DFT results

1. ordered Ta₀.₅Nb₀.₅C (R3̄m): PBE lattice constant a 3.168 Å, lattice constant c 31.06 Å
2. K1 Li4 O5 Ta1 (P1̄): vdW-DF2 (remark: doubtful) hole mass (harmonic mean over directions) 2.401 m_e
3. Mo1 S6 W2 (Cm), 2D sheet, 2 layers: PBE (remark: doubtful) electron affinity 4.05 eV
4. monoclinic As2Se3 (P21/c), sheet, 2 layers: PBE0@PBE ionization energy 6.24 eV
5. MoReS4 (C2/m): PBE+D3(BJ) mean spacing of the layers 6.022 Å
6. delta-TiH2 (Fm-3m): LDA (remark: doubtful: it includes the strain energy of another functional's geometry) energy of formation -0.74 eV/atom; vs lab value: formation enthalpy = -144.4 kJ/mol (powder, experimental value quoted from a compilation)
7. CuAgO (Cmme): PBE (remark: doubtful: the cell and its end members may not have kept one structure) energy of mixing from Cu2O and Ag2O in the Pn-3m structure -26.29 meV/atom
8. ordered Sc₀.₅Al₀.₅N(112̄0) (R3m), 11.5 Å film: PBE electron affinity 2.23 eV
9. Ag1 As4 Cu3 S4 (Pm), neutral vacancy on the As sublattice (V_As) (site 2 of 4), 24-atom cell, from the pure elements: PET-OMAD-S (machine-learned potential) defect formation energy 1.28 eV
10. AlTaO4 (Pbcn), (010) surface, 16.9 Å film: PBE ionization energy 7.03 eV
11. K1 La1 O6 Ta2 (Cmmm), substitutional N on the O site (N_O) (site 1 of 3), 1 in 18: PBEsol substitution energy 2.26 eV
12. GeNiSi (F-43m), (110) surface, 4.0 Å film: AM05 density of states within about 0.2 eV of the Fermi level 0.426 states/eV per atom
13. ordered Sn₀.₁₂₅Si₀.₈₇₅ (P3m1), substitutional In on the Si site (In_Si) (site 1 of 7), 1 in 28: PET-OMat-S (machine-learned potential) substitution energy 1.00 eV
14. 2H delafossite AuAlO₂, neutral interstitial H atom (Hᵢ), 32-atom cell: PBEsol largest shift of a host atom 0.086 Å
15. Hf4SSe7 (P1), Sb substituting for Se (site 5 of 7), 1 in 14: PBE+D3(BJ) (remark: doubtful) net spin moment of the cell 0.446 μB, largest spin moment on one atom 0.092 μB
16. ordered Mn₂RuSi₀.₂₅Ge₀.₇₅ (P4̄3m): vdW-DF (remark: doubtful) net moment 0.50 μB/atom
17. Fe4 Nb1 Ti1 (P6₃mc): PBEsol (remark: doubtful) net moment 0.20 μB/atom
18. Ga2S3 (R-3c): r2SCAN+D3(BJ) calculated smallest direct gap 0.937 eV; vs lab value: Ga2S3 (Cc): band gap = 2.8 eV
19. SnGa4Se7 (Pc), neutral Se vacancy (site 6 of 7), 24-atom cell, from the pure elements: LDA (remark: doubtful: it includes the strain energy of another functional's geometry) defect formation energy 2.26 eV
20. orthorhombic PtSi (Pnma), (010) surface, 7.2 Å film: MACE-MPA-0 (machine-learned potential) surface energy 1.46 J/m2
21. clausthalite (PbSe), (001) surface, 18.6 Å film: PBE electron affinity 3.67 eV; vs lab value: PbSe (Fm-3m): electron affinity = 4.2 eV
22. Ge1 Hf1 N8 Si4 (Pm): PBE (remark: doubtful: the cell and its end members may not have kept one structure) energy of mixing from GeSi2N4 and HfSi2N4 in the Pm structure 19.67 meV/atom
23. In1 N3 Sc2 (P3̄m1): r2SCAN volume 11.8 Å³/atom
24. ordered PbTe₀.₂₅Se₀.₇₅ (Pm3̄m): PBEsol energy of mixing from PbTe and PbSe in the Fm-3m structure 27.67 meV/atom
25. NiPt (R-3m), (10-10) surface, 6.3 Å film: PBE mean distance to the nearest neighbour 2.507 Å, distance between the film's outermost nuclei 4.872 Å, shortest distance between two atoms 2.439 Å
26. ZnCdTe2 (I-42d), (110) surface, 8.9 Å film: PBEsol electron affinity 3.64 eV
27. Ge3Si4 (Cm), neutral Si vacancy (site 5 of 8), 42-atom cell: LDA mean outward shift of the defect site's first shell of neighbours -0.470 Å, largest shift of a host atom 1.162 Å
28. Ge1 O4 Ti1(100) (Cmmm), 16.2 Å film: PBEsol ionization energy 7.52 eV
29. β-Co(001), 8.7 Å film: RPBE (remark: doubtful: it includes the strain energy of another functional's geometry) surface energy 3.00 J/m2; vs lab value: Co (Fm-3m): mean surface energy = 2.282 J/m² (high temperature, near melting point)
30. La1 Li1 O1 S1 (P4/nmm), substitutional Hf on the La site (Hf_La), 12.5% Hf: WC net spin moment of the cell 1 μB, largest spin moment on one atom 0.494 μB
31. S2 V1 (P3̄m1), 2D sheet, 3 layers: PBE+D3(BJ) cleavage energy 0.64 J/m2
32. C2 Nb1 Sc1(101̄0) (R3̄m), 5.5 Å film: PBEsol mean distance to the nearest neighbour 2.049 Å, distance between the film's outermost nuclei 4.478 Å, shortest distance between two atoms 1.940 Å